First-principles data

| compound | symmetry | measured | theory | calculated energy gap [eV] |
|---|---|---|---|---|
| tetragonal Cs2Al[B(OH)4](OH)4 | P4_2/n | - | DFT-HSE06 | 6.48 |
| tetragonal CsSn2Br5 | I4/mcm | optical gap = 3.3 eV (powder, diffuse reflectance) | HSE06+D3 | 3.04 |
| tetragonal CsNaZrO3 | I4mm | - | GW (G₀W₀@r2SCAN) | 5.85 |
| orthorhombic Li2Ca(O2)2 | Pnnm | - | DFT-r2SCAN | 2.55 |
| CaRe2O8 | P4/nnc | - | DFT-HSE06 | 5.56 |
| orthorhombic LaTcRu | Imma | - | DFT-r2SCAN | 0.00 |
| monoclinic MgGa2Br8 | C2/m | - | DFT-HSE06 | 4.24 |
| monoclinic K4NaNb3O10 | Cm | - | DFT-HSE06 | 4.70 |
| rhombohedral Na3PO3S | R3c | - | DFT-HSE06 | 5.55 |
| orthorhombic K3S2 | Immm | - | DFT-HSE06 | 3.19 |
| hexagonal ordered K0.5Li0.5AlSb | P-6m2 | - | DFT-HSE06 | 0.87 |
| rhombohedral CaLa3ON3 | R3m | - | GW (G₀W₀@r2SCAN) | 2.13 |